First-principles data

When Hf7Te [Fm-3m, no. 225] is calculated with r2SCAN, the contribution of {100} to the surface area of the equilibrium crystal shape (ECS) is 22.2 %.
We ran r2SCAN on zinc-blende CoO [F-43m] and found that its cell volume per atom is 11.4 Å³/atom. As measured, CoO (Fm-3m) has a volume of 9.71 Å³/atom (diffraction).
When AgSeY2(101) [Cmcm, no. 63] is calculated with r2SCAN, the γ_surf is 0.82 J m-2.
When Mg7NiO8 [P4/mmm, no. 123] is calculated with r2SCAN, the net magnetic moment μ is 0.00 μB/atom.
When cubic zirconium monophosphide is calculated with RPA on RPBE's orbitals, for r2SCAN's lowest face, the surface energy in the random phase approximation is 1.04 J m-2.
We ran r2SCAN+rVV10 on Bi24OsS48Sb7(101) [P1, no. 1] and found that its γ_surf is 0.39 J m-2.
When Ni7CoTa16O48 [C2/m] is calculated with r2SCAN+U, the theoretical density is 8.40 g/cm^3 and the energy relative to competing phases is 0 meV atom⁻¹.
When the (110) surface of Fe2Ni5Ga [Fmmm] is calculated with r2SCAN, the vacuum work function is 4.93 eV.
We ran r2SCAN+rVV10 on Se2TeZn3 [Imm2, no. 44] and found that its enthalpy of formation is -0.71 eV atom⁻¹.
We ran rev-vdW-DF2 on Mo15O64WZr8 [Cm, no. 8] and found that its calculated band gap is 3.11 eV.
When Al2B2CoMn2 [Cmmm, no. 65] is calculated with r2SCAN, the maximum magnetic moment on an individual atom is 2.34 μB, the μ_0M_s is 0.00 T and the abs((N_↑ − N_↓)/(N_↑ + N_↓)) at E_F is 0.00 %.
When BGa35Se36 [P3m1, no. 156] is calculated with HSE06+D3, the enthalpy of formation is -0.65 eV atom⁻¹.